{"compound": "PtAu", "space_group": "No. 166", "method": "r2SCAN meta-GGA", "bulk modulus [GPa]": 211}
{"compound": "SnGeSi2O8", "space_group": "No. 6", "method": "MACE-MPA-0 (machine-learned potential)", "bulk modulus [GPa]": 228}
{"compound": "MgCdW2O6", "space_group": "Pmn21", "method": "PET-OMAD-S (machine-learned potential)", "bulk modulus [GPa]": 205}
{"compound": "Ag5PdSn2", "space_group": "No. 25", "method": "PET-OMAD-S (machine-learned potential)", "bulk modulus [GPa]": 106}
{"compound": "rock-salt TiN", "space_group": "Fm-3m", "method": "DFT (PBEsol)", "bulk modulus [GPa]": 300, "measured": "bulk modulus 325 GPa (cubic)"}
{"compound": "copper", "method": "DFT (PBEsol)", "bulk modulus [GPa]": 166, "measured": "bulk modulus 138 GPa (293 K, 99.9% purity)"}
{"compound": "In4PN3", "space_group": "P-43m", "method": "PET-OMAD-S (machine-learned potential)", "bulk modulus [GPa]": 107}
{"compound": "Cd2HgTe3", "space_group": "No. 156", "method": "DFT (PBEsol)", "bulk modulus [GPa]": 42}
{"compound": "Pb3SSeTe", "space_group": "No. 156", "method": "DFT-LDA", "bulk modulus [GPa]": 59}
{"compound": "CdO", "space_group": "P63mc", "method": "SevenNet-l3i5 (machine-learned potential)", "bulk modulus [GPa]": 100, "measured": "CdO (Fm-3m): bulk modulus 140 GPa"}
{"compound": "Fe5Co6Pt2Cu", "space_group": "P4mm", "method": "PET-OMat-S (machine-learned potential)", "bulk modulus [GPa]": 182}
{"compound": "Ti3VC2N2", "space_group": "No. 160", "method": "PET-OMAD-S (machine-learned potential)", "bulk modulus [GPa]": 262}
{"compound": "antiperovskite Cr3GaN", "space_group": "No. 221", "method": "DFT-LDA", "bulk modulus [GPa]": 285}
{"compound": "ScYAlN3", "space_group": "No. 156", "method": "PET-OMAD-S (machine-learned potential)", "bulk modulus [GPa]": 138}
{"compound": "germanium", "space_group": "No. 139", "method": "PET-OMAD-S (machine-learned potential)", "bulk modulus [GPa]": 57, "measured": "Ge (4-coordinated, Fd-3m): bulk modulus 75 GPa"}
{"compound": "Ni3Sb", "space_group": "No. 221", "method": "DFT (PBE)", "bulk modulus [GPa]": 162}
{"compound": "LaIn3", "space_group": "Pm-3m", "method": "DFT (PBE)", "bulk modulus [GPa]": 47}
{"compound": "PtNi3Ge4", "space_group": "No. 146", "method": "MACE-MPA-0 (machine-learned potential)", "bulk modulus [GPa]": 125}
{"compound": "rock-salt LaN", "space_group": "Fm-3m", "method": "DFT (PBEsol)", "bulk modulus [GPa]": 129, "measured": "bulk modulus 135.5 GPa (powder, high-pressure XRD)"}
{"compound": "Ce2SnO6", "space_group": "P-3m1", "method": "SevenNet-l3i5 (machine-learned potential)", "bulk modulus [GPa]": 181}
{"compound": "wolfram", "method": "SevenNet-0 (machine-learned potential)", "bulk modulus [GPa]": 300, "measured": "bulk modulus 311 GPa (293 K)"}
{"compound": "Pb2Si3C5", "space_group": "No. 160", "method": "PET-OMAD-S (machine-learned potential)", "bulk modulus [GPa]": 156}
{"compound": "GaAlP2", "space_group": "No. 156", "method": "DFT (PBE)", "bulk modulus [GPa]": 79}
{"compound": "NbIr3", "space_group": "Pm-3m", "method": "DFT (PBE)", "bulk modulus [GPa]": 320}